{"compound": "TiS3", "space_group": "P21/m", "method": "HSE06+D3", "volume per atom [Å³/atom]": 17.3, "expt.": "volume 18.12 Å³/atom (293 K, diffraction)"}
{"compound": "ZnMn2As2", "space_group": "P-3m1", "method": "RPBE", "volume per atom [Å³/atom]": 17.4, "expt.": "volume 19.13 Å³/atom (diffraction)"}
{"compound": "AgHf", "space_group": "P4/nmm", "method": "vdW-DF3-opt2", "volume per atom [Å³/atom]": 19.1}
{"compound": "B-type Sm2O3", "method": "r2SCAN0", "volume per atom [Å³/atom]": 14.8, "expt.": "volume 14.97 Å³/atom (diffraction)"}